Calculated properties

r²SCAN run on trigonal Ti3RuOs2 (space group P-3m1, trigonal) finished: volume = 14.5 Å³/atom
r²SCAN run on Rh4Pd6ZnSi5 (space group Pm) finished: volume = 13.9 Å³/atom
r²SCAN+rVV10 run on CsW2(NO2)F14 (space group P-1) finished: volume = 14.3 Å³/atom
r²SCAN+rVV10 run on Cs2Te2S (space group Pnma) finished: volume = 39.1 Å³/atom
r²SCAN+rVV10 run on trigonal CsNaSn2Sb2 (space group P3m1, trigonal) finished: volume = 35.8 Å³/atom
r²SCAN run on LaMg4Pd (space group Pmma) finished: volume = 23.7 Å³/atom
r²SCAN+rVV10 run on orthorhombic La2BiO2 (space group Ibam, orthorhombic) finished: volume = 23.5 Å³/atom
r²SCAN+rVV10 run on MoO3-II (space group P21/m, monoclinic) finished: volume = 12.3 Å³/atom [observed: MoO3 (Pnma): volume = 12.69 Å³/atom (diffraction)]
r²SCAN+U run on monoclinic WO2 (space group P21/c, monoclinic) finished: volume = 12.0 Å³/atom [observed: volume = 11.09 Å³/atom (diffraction)]
r²SCAN run on MnP-type PdGe (space group Pnma) finished: volume = 16.1 Å³/atom [observed: volume = 15.75 Å³/atom (diffraction)]
PBEsol run on tetragonal Th5As4Se (space group I4/m, tetragonal) finished: volume = 26.1 Å³/atom
r²SCAN+rVV10 run on rhombohedral Tl2TaNb2S6 (space group R32, rhombohedral) finished: volume = 21.5 Å³/atom
r²SCAN run on tetragonal AgZn2GaSe4 (space group P-42m, tetragonal) finished: volume = 23.8 Å³/atom
r²SCAN run on NiBe4Zn (space group F-43m) finished: volume = 8.9 Å³/atom
r²SCAN+rVV10 run on tetragonal Ga4Bi3Sb (space group I-42m, tetragonal) finished: volume = 30.7 Å³/atom
r²SCAN+rVV10 run on Ge3SiS8 (space group C2) finished: volume = 24.1 Å³/atom
PBEsol run on cubic HfTi2Mo (space group F-43m, cubic) finished: volume = 17.1 Å³/atom
r²SCAN+rVV10 run on trigonal Na3WSb3Te2O18 (space group P3, trigonal) finished: volume = 12.0 Å³/atom
r²SCANh run on triclinic WO3 (space group P-1, triclinic) finished: volume = 13.3 Å³/atom [observed: volume = 13.19 Å³/atom (diffraction)]
HSE06 run on tetragonal AgHg2AlTe4 (space group I-42m, tetragonal) finished: volume = 33.0 Å³/atom
r²SCAN+rVV10 run on tetragonal LiScSb4O8 (space group P-4b2, tetragonal) finished: volume = 15.4 Å³/atom
r²SCANh run on rhombohedral LiMgTiNbO6 (space group R3, rhombohedral) finished: volume = 10.5 Å³/atom
r²SCAN run on rhombohedral Zn4GeSiS4 (space group R3m, rhombohedral) finished: volume = 20.1 Å³/atom
r²SCAN run on zinc-blende AlP (space group F-43m) finished: volume = 20.6 Å³/atom